First-principles data

Compound  Symmetry  experiment  Functional  Remark  Result
perovskite CrGdO3  -  -  r²SCAN+U  -  ΔEf -3.17 eV per atom
tetragonal PdRh3Ca2As4  #115  -  r²SCAN  -  electronic DOS at the Fermi energy 0.58 per eV per atom
CuInZrSe2S  Cmcm  -  r²SCAN  -  ΔEf -1.02 eV per atom
cubic Zr6NiCl15  #229  -  r²SCAN  metallic, and in good metals electrons carry most of the heat  Pugh's ductility index (B/G) 1.58; longitudinal speed of sound 4.17 km/s; speed of sound (transverse waves) 2.44 km/s; Debye sound velocity vD 2.71 km/s; Debye temperature 277 K; minimum lattice thermal conductivity 0.60 W/(m·K)
orthorhombic Pt2NiTi3  #65  -  r²SCAN  -  Ti–Ni nearest-neighbor distance 2.70 Å; Ti–Pt nearest-neighbor distance 2.71 Å
monoclinic FeRb3O3  #12  -  r²SCAN+U  -  average atomic basin volume of rubidium from Bader analysis 25.3 Å3; average atomic basin volume of iron from Bader analysis 10.4 Å3; average atomic basin volume of oxygen from Bader analysis 18.3 Å3
hexagonal In3AuY3Ge2  #189  -  r²SCAN  -  ΔEf -0.71 eV per atom
YZr5Al3  P63/mcm  -  r²SCAN  -  electronic DOS at the Fermi energy 0.75 per eV per atom
Sr2Sb2O2S3  C2/m  Sr2Sb2O2S3 (P21/c): band gap 2.44 eV (powder, diffuse reflectance)  r²SCAN  -  Eg (r2SCAN, no SOC) 1.34 eV
Nb2Co3Ni3  Pmmm  -  r²SCAN  -  Nb 4d partial density of states at the Fermi level per eV per Nb atom 0.17; Co 3d partial density of states at the Fermi level per eV per Co atom 0.80; Ni 3d partial density of states at the Fermi level per eV per Ni atom 0.47
tetragonal Zn4Pd4Mg5  #87  -  r²SCAN  -  ρλ along the worst axis 14.7 ×10⁻¹⁶ Ω m²
La2Rh5Cu5  Pmmm  -  r²SCAN  -  interband contribution to ε2 at 3 eV 13; interband contribution to ε2 at 5 eV 6.4
tetragonal BiSn2La4  #122  -  r²SCAN  -  La 5d partial density of states at the Fermi level per eV per La atom 1.18; La 4f partial density of states at the Fermi level per eV per La atom 0.084; Sn 5s partial density of states at the Fermi level per eV per Sn atom 0.008; Sn 5p partial density of states at the Fermi level per eV per Sn atom 0.12; Bi 6s partial density of states at the Fermi level per eV per Bi atom 0.009; Bi 6p partial density of states at the Fermi level per eV per Bi atom 0.084
tetragonal Cu3HoBa2O6  #123  -  r²SCAN  -  effective hole mass parallel to the ab plane 2.1 m₀
Zr2Ti3Ru  R-3m  -  r²SCAN  -  real permittivity ε′ at 633 nm 5.4; ε2 at 633 nm 27
tetragonal Ga4Ag4Mg5  #87  -  r²SCAN  -  interband contribution to ε2 at 0.5 eV 163; interband contribution to ε2 at 0.75 eV 94; interband contribution to ε2 at 1 eV 66; interband contribution to ε2 at 1.25 eV 40; interband contribution to ε2 at 1.5 eV 33; interband contribution to ε2 at 2 eV 21